According to r2SCAN, EuZnSi (P63/mmc) has a volume of 22.0 Å³/atom. In experiments on EuZnSi (P63/mmc), the volume is 23.02 Å³/atom (diffraction).

According to r2SCAN, ZrNbC2 (R-3m) has a ratio of the density of states at the Fermi level to its mean on the fuller side of 0.93 and a mean density of states on the fuller side of 0.33 per eV per atom.

According to r2SCAN, Ta2AuAl3 (P63/mmc) (temperature: 300) (remark: without scattering by electrons; metallic, and in good metals electrons carry most of the heat; the lattice part leaves out scattering by electrons, so may be too high) has a lattice thermal conductivity in its best direction at 300 K by the Boltzmann equation in r2SCAN of 13.71 W/(m K), a mean lattice thermal conductivity with one isotope of each element at 300 K by the Boltzmann equation in r2SCAN of 11.43 W/(m K), a lattice thermal conductivity along a at 300 K by the Boltzmann equation in r2SCAN of 10.29 W/(m K), a lattice thermal conductivity along b at 300 K by the Boltzmann equation in r2SCAN of 10.29 W/(m K) and a lattice thermal conductivity along c at 300 K by the Boltzmann equation in r2SCAN of 13.71 W/(m K).

At the r2SCAN level, In3AlN4 (I-42m) shows a volume of 14.1 Å³/atom.

At the r2SCAN level, Sm2Co2Ga (Immm) (remark: 4f moments left out) shows a magnetic moment of 0.49 μB/atom.

According to r2SCAN+rVV10, BaAg2SiTe4 (I222) has a magnetic moment of 0.00 μB/atom.

According to an optimally tuned hybrid with spin-orbit coupling, Y2O2(O2) (C2/m) has a calculated band gap of 7.03 eV.

At the HSEsol level, NiTeO3 (Pnma) shows a calculated least direct gap of 3.75 eV, a density of 6.95 g/cm³ and an energy above competing phases of 41 meV/atom.

According to the relaxation of a second structure type (r2SCAN), NaScTe2 (R-3m) has a calculated change of the functional's gap to the chalcopyrite form of 1.34 eV and a change of volume to the chalcopyrite form of 33.7 %.

According to the RPA on formation and cohesion (on r2SCAN's orbitals), C15 YIr2 (Fd-3m) has a cohesive energy by the RPA of 7.06 eV per atom and a formation energy by the RPA of -0.803 eV per atom. Experiment gives YIr2 (Fd-3m) a formation enthalpy of -178.2 kJ/mol (powder, direct synthesis calorimetry at 1473 K).

At the r2SCAN level, NaHgPO4 (Cmcm) shows a bulk modulus of 77 GPa.

According to the RPA on formation and cohesion (on r2SCAN's orbitals), arsenic pentasulfide (P-1) has a cohesive energy by the RPA of 2.78 eV per atom.

At the HSE06 level, BaIn4Se7 (Pmn21) shows a calculated least direct gap of 2.21 eV, a density of 5.01 g/cm³ and an energy above competing phases of 36 meV/atom.

According to HSE06, Mg2BiN (Imma) has a calculated band gap of 0.00 eV.

At the r2SCAN level, Ra3Ge4P6 (P21/m) shows a formation energy of -0.64 eV/atom.

According to r2SCAN+rVV10, SrMg5Bi4 (P-3m1) has a bulk modulus of 40 GPa.